Eu3Cu2Se4 (space group R-3m) by r2SCAN => atomic volume 24.0 Å³ per atom
MnOs2B2 (space group P-3m1) by r2SCAN => mass density 13.52 g/cm3, E_hull (compound itself excluded from the hull) 120 meV per atom, cohesion energy 6.54 eV per atom, density of states at the Fermi level 0.29 per eV per atom
Mn6IrAl (space group Amm2), (001) surface by r2SCAN => surface energy γ 1.69 J/m2
CuP3Se2S6 (space group P2_12_12) by r2SCAN => mass density 3.01 g/cm3, E_hull (compound itself excluded from the hull) 33 meV per atom, cohesion energy 3.26 eV per atom
CsSrSi2NH6F22 (space group P1) by HSE06 => calculated bandgap energy 6.95 eV
LiFeSe2 (space group Cm) by r²SCAN+rVV10 => atomic volume 22.7 Å³ per atom
BaV2As2 (space group I4/mmm) by r2SCAN => atomic volume 22.2 Å³ per atom
NaCr3O8 (space group C2/m) by r²SCAN+U => rigidity modulus 31 GPa, Young's modulus 75 GPa
Mn4Fe5 (space group I4/mmm) by r2SCAN => mass density 7.12 g/cm3, E_hull (compound itself excluded from the hull) 119 meV per atom, cohesion energy 3.91 eV per atom, density of states at the Fermi level 0.58 per eV per atom
Tl2Hg2Cd4Te7 (space group Cm) by r²SCAN+rVV10 => E_form -0.37 eV per atom
W2S5 (space group P3) by r²SCAN+rVV10 => atomic volume 19.0 Å³ per atom
breyite (CaSiO3) (space group P-1), (001) surface by r2SCAN => surface energy γ 0.50 J/m2
PrCoH (space group I4_1/amd) by r2SCAN => mass density 6.46 g/cm3, E_hull (compound itself excluded from the hull) 156 meV per atom, density of states at the Fermi level 0.28 per eV per atom
HfN (space group R-3m) by PBEsol => atomic volume 11.4 Å³ per atom; vs measured: HfN (Fm-3m): volume 11.53 Å³/atom (diffraction)
xenotime-type lutetium phosphate by r2SCAN => rigidity modulus 76 GPa, Young's modulus 197 GPa; vs measured: shear modulus 73.3 GPa (Hill average of elastic constants measured by Brillouin scattering), Young's modulus 192.1 GPa (Hill average of elastic constants measured by Brillouin scattering)
(10-10) mercuric iodide surface (space group P-3m1) by r²SCAN+rVV10 (remark: perhaps lowered by a distortion) => surface energy γ 0.20 J/m2